DFT results

Crystal & Symmetry & Case & Theory & Remark & Result & measured \\
\hline
orthorhombic LuFeO3 & - & - & rVV10 & - & spin contribution to the Fe magnetic moment 3.48 Bohr magnetons & LuFeO3 (P63cm): ordered moment 2.84 μB (for Fe, 6 K, neutron diffraction) \\
GdRh & Pm-3m & - & HSE06 & - & θ_Debye 230 K & Debye temperature 198 K (CsCl type, polycrystal, calorimetric, heat pulse calorimetry) \\
Fe2P-type Ni2P & - & - & revTPSS & - & average volume per atom 10.7 Å^3/atom & volume 11.17 Å³/atom (diffraction) \\
K2Mg(CO3)2 & R-3m & - & revTPSS & - & a 5.176 angstrom; c-axis lattice parameter 17.489 angstrom & a = 5.155, c = 17.31 Å (298 K, synchrotron powder XRD) \\
LiEuPSe4 & Ama2 & - & r2SCAN & - & a 9.807 angstrom; b-axis lattice constant 9.915 angstrom; c-axis lattice parameter 7.470 angstrom & a = 10.559, b = 10.415, c = 6.492 Å (crystal structure refinement, on the paper's own axes) \\
FeGa3 & P42/mnm & - & r2SCAN & - & formation enthalpy -0.10 eV per atom & formation enthalpy -99.2 kJ/mol (powder, 298 K, direct synthesis calorimetry) \\
B2 ScRh & Pm-3m & - & RPBE & - & a 3.257 angstrom & a = 3.206 Å (experimental lattice constant quoted from earlier work) \\
half-Heusler GdPdBi & - & - & LAK & - & average volume per atom 27.1 Å^3/atom & - \\
hcp Gd & - & - & PBE+D3 & - & elastic tensor component C33 75.8 GPa; elastic tensor component C44 20.8 GPa; elastic tensor component C66 24.8 GPa & C33 71.91 GPa (hexagonal, single crystal, 298 K), C44 20.77 GPa (quoted from Palmer) \\
AlB2-type TaB2 & P6/mmm & - & vdW-DF-cx & - & bulk elastic modulus 312 GPa & bulk modulus 336.3 GPa (AlB2-type hexagonal, powder, equation of state from high-pressure X-ray diffraction) \\
L12 NbRh3 & - & - & r2SCAN & - & formation enthalpy -0.58 eV per atom & - \\
double perovskite Cs2TlAgBr6 & - & - & PBE0 & - & formation enthalpy -1.16 eV per atom & - \\
cubic spinel Ge3N4 & - & - & BLYP & - & bulk elastic modulus 185 GPa & bulk modulus 254 GPa (room-temperature compression curve) \\
defect chalcopyrite CdIn2Te4 & I-4 & on the r2SCAN+rVV10 structure & an optimally tuned hybrid with spin-orbit coupling & - & theoretical direct band gap 1.59 eV & smallest direct gap 1.25 eV \\
β-FeB & - & - & r2SCAN+rVV10 & - & spin contribution to the Fe magnetic moment 2.17 Bohr magnetons & ordered moment 1.1 μB (for Fe, 4 K, magnetisation) \\
zinc-blende CdS & F-43m & on the r2SCAN structure & AFQMC & in a supercell of 8 atoms, carried to the infinite crystal by the RPA & average volume per atom 24.9 Å^3/atom & volume 24.81 Å³/atom (diffraction) \\
K3Ta2AsSe11 & Cc & - & rVV10 & - & a 15.102 angstrom; b-axis lattice constant 12.999 angstrom; c-axis lattice parameter 10.001 angstrom; β 100.67 degrees & - \\
beta-UO3 & P21 & - & r2SCAN+rVV10 & it relaxed far from the starting structure & E_coh 6.80 eV per atom & - \\
Sr2AlNbO6 & Fm-3m & - & RPBE & - & average volume per atom 12.4 Å^3/atom & - \\
cubic CoSe2 & Pa-3 & - & r2SCAN & - & a 5.883 angstrom & a = 5.857 Å (pyrite) \\
TaCl5 & C2/m & - & revPBE & it relaxed far from the starting structure & a 23.062 angstrom; b-axis lattice constant 20.703 angstrom; c-axis lattice parameter 7.774 angstrom; β 91.66 degrees & - \\
CeSi & Pnma & - & r2SCAN+D3 & - & average volume per atom 23.9 Å^3/atom & volume 24.42 Å³/atom (diffraction) \\
Zn2P2S6 & C2/m & on the r2SCAN+rVV10 structure & QSGW with the vertex & - & theoretical direct band gap 4.09 eV & - \\
3C-AlN & - & - & r2SCAN+D4 & - & average volume per atom 10.3 Å^3/atom & AlN (P63mc): volume 10.43 Å³/atom (diffraction) \\
PrB6 & Pm-3m & - & r2SCAN+rVV10 & - & average volume per atom 10.1 Å^3/atom & volume 10.00 Å³/atom (diffraction) \\
Sc3CrO6 & R-3 & - & r2SCAN+D4 & - & spin contribution to the Cr magnetic moment 2.42 Bohr magnetons & - \\
wolframite-type MnWO4 & - & - & r2SCAN+U, under hydrostatic pressure & - & bulk elastic modulus 138 GPa & bulk modulus 131 GPa (single crystal, high-pressure single-crystal diffraction of Macavei and Schulz) \\
B1 NaBr & - & - & SCAN & - & bulk elastic modulus 22 GPa & bulk modulus 19.4 GPa (single crystal, 298 K, from single-crystal elastic constants) \\
orthorhombic Cr7C3 & - & - & HSE06 & - & net spin moment 0.40 Bohr magnetons per atom & - \\
AgCd2GaS4 & Pmn21 & - & HSE06+D3 & - & theoretical energy band gap 2.32 eV & optical gap 2.15 eV (orthorhombic, 300 K) \\
YCu2 & Imma & - & PBE+D3 & - & G (polycrystalline average) 24.6 GPa; aggregate Young's modulus 67.7 GPa; isotropic Poisson's ratio 0.379; elastic tensor component C11 144 GPa; elastic tensor component C12 64.9 GPa; elastic tensor component C13 94.6 GPa & - \\
rock-salt NaI & - & - & RPBE & - & formation enthalpy -1.27 eV per atom & formation enthalpy -287.8 kJ/mol (298 K) \\